Computed values

Experiment gives La2Pd2O5 (P42/m) a volume of 14.05 Å³/atom (diffraction).
Task: estimate the DFT-r2SCAN result for La2Pd2O5 (P42/m).
Answer: cell volume per atom 14 Å³/atom

Task: estimate the r2SCAN+D4 result for HgBrF (P$\bar{3}$m1).
Answer: cell volume per atom 28 Å³/atom

Task: estimate the DFT-r2SCAN result for LaIrGa2 (Cmcm).
Answer: cell volume per atom 20 Å³/atom

Experimentally, LaNbO4 (C2/c) has a volume of 13.95 Å³/atom (diffraction).
Q: What does DFT-r2SCAN give for tetragonal lanthanum orthoniobate?
A: The cell volume per atom is 14 Å³/atom.

Task: estimate the r2SCAN+rVV10 result for BaNb$_{2}$Te$_{4}$ (barium niobium telluride) (Pmm2).
Answer: cell volume per atom 31 Å³/atom

Task: estimate the DFT-r2SCAN result for CdZr(BO$_{3}$)$_{2}$ (R$\bar{3}$).
Answer: cell volume per atom 11 Å³/atom

Task: estimate the r2SCANh result for InAlSiO$_{4}$ (P6$_{3}$).
Answer: cell volume per atom 17 Å³/atom

Q: What does DFT-HSE06 give for Cs2CaTa2O7 (R-3m)?
A: The cell volume per atom is 23 Å³/atom.

Q: What does DFT-HSE06 give for Sr$_{3}$BiN (strontium bismuth nitride) (Pm$\bar{3}$m)?
A: The cell volume per atom is 28 Å³/atom.

In the lab, SrB2S4 (R-3) shows a volume of 21.93 Å³/atom (diffraction).
Q: What does DFT-r2SCAN give for SrB2S4 (Cc)?
A: The cell volume per atom is 22 Å³/atom.

In the lab, Sb2Se3 (Pnma) shows a volume of 26.92 Å³/atom (diffraction).
Task: estimate the optB86b-vdW result for rhombohedral Sb2Se3 (R-3m).
Answer: cell volume per atom 27 Å³/atom

Q: What does DFT-r2SCAN give for Y$_{3}$BN$_{3}$F$_{3}$ (P6$_{3}$/m)?
A: The cell volume per atom is 12 Å³/atom.

Task: estimate the DFT-r2SCAN result for parkerite-type Rh$_{3}$Bi$_{2}$Se$_{2}$.
Answer: cell volume per atom 21 Å³/atom

Task: estimate the DFT-PBE result for PtCuBe$_{2}$ intermetallic (Fm$\bar{3}$m).
Answer: cell volume per atom 11 Å³/atom

Task: estimate the r2SCAN+rVV10 result for CsGeBrCl2 (Cm).
Answer: cell volume per atom 32 Å³/atom

In experiments on BaNiS2 (P4/nmm), the volume is 21.82 Å³/atom (diffraction).
Q: What does DFT-PBEsol give for BaNiS2 (P4/nmm)?
A: The cell volume per atom is 21 Å³/atom.

Q: What does DFT-r2SCAN give for UFe2B2 (I4/mmm)?
A: The cell volume per atom is 11 Å³/atom.

Task: estimate the r2SCAN+D4 result for ScZr$_{2}$O$_{5}$Br (P2$_{1}$/m).
Answer: cell volume per atom 14 Å³/atom

Task: estimate the DFT-r2SCAN result for Ca3Rh2Ge3 (Cmcm).
Answer: cell volume per atom 21 Å³/atom

Task: estimate the DFT-r2SCAN result for LuHf$_{2}$Rh$_{2}$Sb$_{3}$ (lutetium hafnium rhodium antimonide) (P3m1).
Answer: cell volume per atom 23 Å³/atom

In the lab, HoAl3(BO3)4 (R32) shows a volume of 9.00 Å³/atom (100 K, diffraction).
Task: estimate the DFT-r2SCAN result for holmium aluminium borate (R32).
Answer: cell volume per atom 9 Å³/atom

Task: estimate the DFT-r2SCAN result for Ba2CaCl6 (P-62m).
Answer: cell volume per atom 27 Å³/atom

Task: estimate the r2SCAN+rVV10 result for PdPt$_{2}$Bi$_{2}$Te$_{2}$ (palladium platinum bismuth telluride) (R3m).
Answer: cell volume per atom 24 Å³/atom

Measurements on NaAlSe2 (C2/c) find a volume of 24.88 Å³/atom (diffraction).
Q: What does r2SCAN+rVV10 give for NaAlSe$_{2}$ (sodium aluminum selenide) (I$\bar{4}$2d)?
A: The cell volume per atom is 26 Å³/atom.